Calculated properties

We ran DFT-HSE06 on Hf3CoGe2 in Pnma and found that its calculated electronic band gap is 0.0 eV.
When CaNiAsN in P4/nmm is calculated with MACE-MPA-0 (machine-learned potential), the elastic stiffness constant C44 is 56.49 GPa, the Hill-averaged Poisson ratio is 0.307, the vL (polycrystal) is 5.797 km s⁻¹, the polycrystalline transverse sound velocity is 3.061 km s⁻¹ and the θD from the mean sound velocity is 411.8 K.
We ran DFT (LDA) on HfTiSb in P4/nmm and found that its density of states within about 0.4 eV of the Fermi energy is 0.679 states/eV per atom.
We ran DFT-PBEsol on Ti3TaSn2 in P-3m1 (remark: without LO-TO splitting) and found that its maximum zone-center phonon frequency (no LO-TO splitting) is 275 1/cm.
When ZrCoSi3 in Cmmm is calculated with MGGAC, the density of states within about 0.2 eV of the Fermi energy is 0.291 states/eV per atom.
When 3R-GaSe is calculated with HSE06+D3(BJ), the calculated maximum gap around the Fermi energy is 1.855 eV and the calculated ε(lowest unoccupied) − ε(highest occupied) is 1.855 eV. Measurements on it find a band gap of 2.01 eV (295 K, photoluminescence peak).
When Pb5SSe2Te2 in Imm2 is calculated with DFT-PBEsol, the lowest ω_opt(Γ) (< 0 if imaginary) is -54.99 1/cm.
When BaInVF6 in P3m1 is calculated with HLE17, the largest on-site spin moment is 2.012 Bohr magnetons.
We ran r²SCAN+D3(BJ) on ordered Mg0.5Cd0.5S0.5Se0.5 in Pmn2_1 and found that its calculated minimum direct band gap is 2.042 eV.
We ran DFT-r2SCAN on the (0001) surface plane of rhombohedral DyOF (6.3-Å-thick slab) and found that its ionisation energy is 5.0 eV.
When a neutral O interstitial in SnSi2Ge3 in Pm (24-atom cell, from the pure elements) is calculated with DFT-PBEsol, the energy of formation is -2.3 eV.
When the (001) surface plane of Pd2Al in Pnma (7.8-Å-thick slab) is calculated with DFT (LDA) (remark: doubtful: it includes the strain energy of another functional's geometry), the surface energy σ is 2.0 J m⁻².
We ran MACE-MPA-0+D3(BJ) (machine-learned potential) on a neutral Ti-on-Th antisite in ThZrTiO6 in Cm (36-atom cell, from the pure elements) and found that its energy of formation is 4.2 eV.
We ran DFT-PBEsol on a neutral vacancy on the Cu sublattice in Pt7Cu2 in P-31m (27 atoms per supercell) and found that its density of states within about 0.4 eV of the Fermi energy is 1.142 states/eV per atom.
We ran DFT-PBEsol on the (100) surface of LiInS2 in Pna21 (10.3 Å film) and found that its calculated minimum direct band gap is 1.764 eV. Experimentally, bulk LiInS2 (Pna21) has a band gap of 3.59 eV (298 K).
When ordered CrTeBr0.5I0.5 in Pmm2 is calculated with r²SCAN+rVV10 (remark: doubtful: it includes the strain energy of another functional's geometry), the ΔEf is -0.7 eV atom⁻¹.
We ran DFT-HSE06 on a substitutional Li impurity at the Ga site in Y2GaSnGe in P2_1/m (1 out of 6) and found that its density of states within about 0.4 eV of the Fermi energy is 0.414 states/eV per atom.
When NiAg7 in Fm-3m is calculated with vdW-DF3-opt2 (remark: doubtful), the density of states within about 0.4 eV of the Fermi energy is 0.378 states/eV per atom.
We ran DFT-PBEsol on a substitutional Al impurity at the Ge site in HfGe in Fm-3m (1 out of 16) and found that its density of states within about 0.4 eV of the Fermi energy is 0.283 states/eV per atom.
When Pb substituting for Sn in FrSnTe3 in P-1 (1 in 6) is calculated with DFT-HSE06 (remark: doubtful: it includes the strain energy of another functional's geometry), the substitution energy E_sub is 0.5 eV.
We ran PET-OMat-S (machine-learned potential) on a substitutional Pd impurity at the Rh site in CrRh in P4/mmm (1 out of 16) and found that its substitution energy E_sub is 0.3 eV.
We ran SCAN+rVV10 on the (100) surface plane of UAsTe in P4/nmm (6.1-Å-thick slab) and found that its largest on-site spin moment is 2.650 Bohr magnetons.
We ran sX-LDA on the (100) surface plane of BeCu2Br4 in I-42m (8.4-Å-thick slab) and found that its ionisation energy is 7.7 eV.
We ran r²SCAN+D3(BJ) on the (100) surface plane of LaOsGe3 in I4mm (4.4-Å-thick slab) and found that its work function Φ is 4.1 eV.